Simulation summary

Experimentally, undoped Mg2SiO4 (forsterite, Pnma) has a band gap of 7.8 eV. A Te atom occupying a Si lattice site in cubic magnesium orthosilicate (Mg$_{2}$SiO$_{4}$) (Fd$\bar{3}$m) (1/8 substitution) was studied in DFT-HSE06, where its calculated widest gap in the density of states around E$_{F}$ equals 4.199 eV and its calculated occupied-unoccupied gap equals 4.199 eV. Neutral antisite Al on the Ti sublattice in monoclinic Hf$_{4}$Ti$_{2}$Al$_{3}$C$_{3}$ (C2/c) (supercell of 24 atoms) was studied in TPSS, where its average DOS within approximately ±0.4 eV of the Fermi level equals 0.396 states/eV per atom. Within AM05, an As atom occupying a N lattice site (site 4 of 4) in trigonal Nb$_{4}$W$_{3}$C$_{3}$N$_{4}$ (P3m1) (As doping level: 25%) is found to have an average DOS within approximately ±0.4 eV of the Fermi level of 0.280 states/eV per atom. Experimentally, undoped GdNbO4 (monoclinic fergusonite, C2/c) has a band gap of 4.93 eV (powder, UV-vis diffuse reflectance). Na substituting for Nb in GdNbO4 (C2/c) (1 in 4) was studied in DFT-HSE06, where its calculated widest gap in the density of states around E$_{F}$ equals 1.878 eV, its calculated occupied-unoccupied gap equals 0.704 eV, its total spin moment m$_{s}$ of the cell equals 24 μ_B and its maximum local spin moment equals 6.849 μ_B. Within DFT-PBEsol, a Nb atom occupying a vanadium lattice site in rhombohedral strontium orthovanadate (Sr$_{3}$V$_{2}$O$_{8}$) (R$\bar{3}$m) (1/4 substitution) is found to have an energy of substitution of 0.2 eV. Experiment gives undoped Sc2O3 (Ia-3) a band gap of 5.7 eV. Within revM11, a vanadium atom occupying a Sc lattice site (site 3 of 3) in B-type scandium(III) oxide (1/12 substitution) (remark: doubtful) is found to have a calculated widest gap in the density of states around E$_{F}$ of 9.954 eV. Within mTASK, a neutral Cl interstitial in MnNiCl6 (P-31m) (24-atom cell) is found to have a total spin moment m$_{s}$ of the cell of 16 μ_B and a maximum local spin moment of 4.022 μ_B. Ni2Cu7 (P-31m) was studied in DFT-HSE06 (remark: doubtful: it includes the strain energy of another functional's geometry), where its ΔH$_{f}$ equals 0.1 eV per atom. In experiments on CoAl (Pm-3m), the bulk modulus is 162 GPa. cubic cobalt aluminide (CoAl) (P2$_{1}$3) was studied in DFT-PBEsol, where its compression modulus equals 179 GPa. monoclinic SrAg$_{3}$Ga$_{2}$(110) (C2/m) (4.1-Å-thick slab) was studied in DFT-HSE06, where its work function φ equals 3.6 eV. Neutral antisite Pt on the La sublattice in monoclinic La$_{2}$NiPtO$_{6}$ (C2/m) (supercell of 30 atoms) was studied in DFT-r2SCAN (remark: not the ground state; doubtful), where its total spin moment m$_{s}$ of the cell equals 7 μ_B. Within DFT-r2SCAN, tetragonal Zr$_{2}$Ag$_{3}$ (I4/mmm) is found to have an average DOS within approximately ±0.2 eV of the Fermi level of 0.438 states/eV per atom. Experiment gives CdZn3Se4 (alloy, F-43m) a band gap of 2.46 eV (film, 15 K, photoluminescence). Within mBEEF, an In atom occupying a Zn lattice site (site 2 of 2) in orthorhombic CdZn$_{3}$Se$_{4}$ (Pmm2) (1/12 substitution) is found to have a calculated widest gap in the density of states around E$_{F}$ of 1.450 eV and a calculated occupied-unoccupied gap of 0.000 eV. Within DFT-PBEsol, tetragonal ScHf$_{4}$Zn$_{5}$(110) (P4/mmm) (9.2-Å-thick slab) is found to have a surface energy per unit area of 1.9 J m⁻². Within MACE-MPA-0 (machine-learned potential), cubic CrAsSe (P2$_{1}$3) is found to have a polycrystalline longitudinal elastic wave velocity v$_{l}$ of 4.429 km/s, a transverse sound velocity v$_{t}$ of the polycrystalline aggregate of 2.615 km/s and a Debye temperature from elastic wave velocities of 320.9 K. The neutral In vacancy (next to 2 Hf, 4 In and 6 Ti) in orthorhombic HfTi$_{5}$In$_{6}$ (Immm) (supercell of 36 atoms) was studied in DFT-PBEsol, where its average DOS within approximately ±0.4 eV of the Fermi level equals 0.907 states/eV per atom. monoclinic InAl$_{4}$P$_{2}$As$_{3}$(010) (Cm) (6.0-Å-thick slab) was studied in DFT-r2SCAN, where its surface energy per unit area equals 0.9 J m⁻². Within PET-OMat-S+D3(BJ) (machine-learned potential), monoclinic LiSeAsS(010) (Cm) (7.9-Å-thick slab) is found to have a surface energy per unit area of 0.4 J m⁻². Within HISS, B11 TiAg(101) (8.1-Å-thick slab) (remark: doubtful: it includes the strain energy of another functional's geometry) is found to have a surface energy per unit area of 1.9 J m⁻². monoclinic FePdSb$_{4}$(001) (P2$_{1}$/c) (9.6-Å-thick slab) was studied in DFT-HSE06, where its work function φ equals 4.4 eV. Within GAM, the (100) surface of AgSn5 (Cmmm) (7.5 Å film) is found to have a work function φ of 3.7 eV. A Mo atom occupying a Ta lattice site in tetragonal TaVO$_{5}$ (P4/n) (1/4 substitution) was studied in DFT-r2SCAN, where its total spin moment m$_{s}$ of the cell equals 1 μ_B and its maximum local spin moment equals 0.366 μ_B. tetragonal Ta$_{2}$V$_{2}$Si$_{4}$AsP$_{3}$ (I4mm) was studied in DFT-HSE06, where its calculated energy band gap equals 0.0 eV. Within EAM (force field), tetragonal AgCu$_{9}$ (P4/m) is found to have a compression modulus of 142 GPa. Within SG4, tetragonal Ag$_{12}$CuIn$_{3}$ (P4/mmm) (remark: doubtful) is found to have an average DOS within approximately ±0.4 eV of the Fermi level of 0.310 states/eV per atom. Within DFT-HSE06, Bi3NbO7 (C2221) is found to have a calculated widest gap in the density of states around E$_{F}$ of 3.050 eV and a calculated occupied-unoccupied gap of 3.050 eV. Within DFT-r2SCAN, a (11$\bar{2}$0) thin film of CaLa$_{2}$P (roughly 8 angstroms thick, using the ordered phase's crystallographic axes) is found to have an average DOS within approximately ±0.2 eV of the Fermi level of 1.174 states/eV per atom. Within r2SCAN+SOC, the neutral N vacancy (4-fold site) in tetragonal Hf$_{4}$N$_{5}$ (I4/m) (supercell of 36 atoms) is found to have an average DOS within approximately ±0.4 eV of the Fermi level of 0.235 states/eV per atom. Within r2SCAN+D3(BJ), tetragonal PdCuZnAl(110) (P4mm) (10.7-Å-thick slab) is found to have an average DOS within approximately ±0.2 eV of the Fermi level of 0.329 states/eV per atom. Within DFT-HSE06, the neutral Si vacancy in orthorhombic zinc metasilicate (ZnSiO$_{3}$) (Pnma) (supercell of 40 atoms) (remark: doubtful: the cells may differ in a second way, such as a distortion that only some of them made, so their differences needn't come from the stated change) is found to have a calculated widest gap in the density of states around E$_{F}$ of 5.237 eV and a calculated occupied-unoccupied gap of 0.157 eV. ordered KSbS0.5Te0.5Se (P1, triclinic) was studied in mBEEF, where its conduction-band effective mass equals 0.38 m₀. A C atom occupying a Se lattice site (3-fold site) in rhombohedral bismuth triselenide (R$\bar{3}$m) (C doping level: 8.33%) was studied in r2SCAN+D3(BJ), where its unit-cell parameter a equals 4.093 Å, its c equals 28.96 Å, its mean dopant-site bond length (CN = 3) equals 2.340 Å and its relative change in volume per atom equals -3.416 %.